| Formula | Space group | System | Method | Average volume per atom [Å3/atom] | lab value |
|---|---|---|---|---|---|
| face-centered cubic zinc | - | - | MACE-MPA-0 (machine-learned potential) | 15 | Zn (P63/mmc): volume 15.21 Å³/atom (diffraction) |
| ordered Sn$_{0.5}$Si$_{0.5}$O$_{2}$ | #82 | (001) in-plane biaxial strain of +3% | GAM | 19 | - |
| Cu$_{2}$CdSnSeS$_{3}$ | #8 | - | DFT-r2SCAN | 22 | - |
| Lu$_{4}$Au$_{3}$Li | #123 | - | DFT-PBEsol | 21 | - |
| Sc$_{2}$TiN$_{3}$ | #71 | - | rMS-RPBEl | 11 | - |
| CaAuLi | #8 | - | DFT-r2SCAN | 22 | - |
| Pt$_{4}$Pd | #166 | - | OFR2 | 15 | - |
| CsBiSTe | #160 | - | PET-OMat-S+D3(BJ) (machine-learned potential) | 35 | - |
| ordered MgSe$_{0.5}$Te$_{0.5}$ | #160 | - | DFT-PBEsol | 30 | - |
| V5Ge | Cmmm | - | PET-OMat-S (machine-learned potential) | 14 | - |
| BaCuO4 | P-1 | - | LC-ωPBE | 14 | - |
| KIrTe2 | P-3m1 | - | DFT-PBEsol | 28 | - |
| ordered In$_{0.25}$Al$_{0.75}$Sb | #25 | +1.6% strain applied along the [100] axis | PET-MAD-S 1.6 (machine-learned potential) | 31 | - |
| Pd9AgAu2 | P-3m1 | - | DFT-r2SCAN | 16 | - |
| Sr$_{2}$Cu$_{3}$Ge | #166 | - | MACE-MPA-0 (machine-learned potential) | 20 | - |
| Y$_{4}$Zr$_{3}$ScP$_{4}$ | #12 | - | DFT-PBEsol | 20 | - |